First-principles data

Formula & Space group & Case & Method & Remark & Volume [Å³/atom] & experiment \\
\hline
W₂TiN₃ & I4/mmm & - & DFT (PBEsol) & - & 9.8 & - \\
SnSi4C & P3m1 & - & MACE-MPA-0 (machine-learned potential) & doubtful: it relaxed to a cell whose proportions differ from the given one's by over 8% & 18.4 & - \\
YGa2 & P6/mmm & -3% uniaxial strain along [0001] & DFT (r2SCAN) & - & 20.3 & unstrained YGa2 (P6/mmm): volume 21.05 Å³/atom (diffraction) \\
Ga₂Au₂Se₃Te & P3m1 & - & PBE+D3(BJ) & - & 25.5 & - \\
NaMoSO & R3m & +2% biaxial strain in the (0001) plane & DFT (r2SCAN) & - & 14.0 & - \\
Ru₅Nb₂Ta₂Ti & P4/mmm & at 5 GPa & DFT (PBE) & - & 15.4 & - \\
AuSi4 & Ccce & - & DFT (PBEsol) & - & 16.0 & - \\
GeSi₃ & R3m & (0001) plane strained biaxially by +1.5% & DFT-LDA & - & 20.5 & - \\
Li₄GeCO₆ & C2 & at 16 GPa & DFT (PBEsol) & - & 8.2 & - \\
HfSnS4 & Cmmm & - & DFT (PBE) & - & 23.5 & - \\
HfNbTi2O8 & Cm & +0.8% biaxial strain in the (100) plane & DFT (PBEsol) & - & 13.0 & - \\
Hf2Nb2CrN5 & I4/mmm & -1.2% biaxial strain in the (001) plane & DFT (PBEsol) & - & 10.4 & - \\